First-principles data

[GGA-PBE] monoclinic GeSiO4 in No. 4: calculated lowest direct band-gap energy E_dir = 4.301 eV
[PBE+D3(BJ)] orthorhombic KO4Cl in No. 62: calculated lowest direct band-gap energy E_dir = 5.723 eV; vs experiment: band gap = 6.0 eV (approximate value)
[HSE06@PBE] orthorhombic InGaAlSb3 in No. 44: calculated lowest direct band-gap energy E_dir = 0.894 eV
[GGA-PBE] NaCl-type LuN, (110) facet, 10.1 Å film (remark: doubtful): calculated lowest direct band-gap energy E_dir = 0.768 eV; vs experiment: bulk LuN (Fm-3m): smallest direct gap = 1.55 eV (optical absorption edge)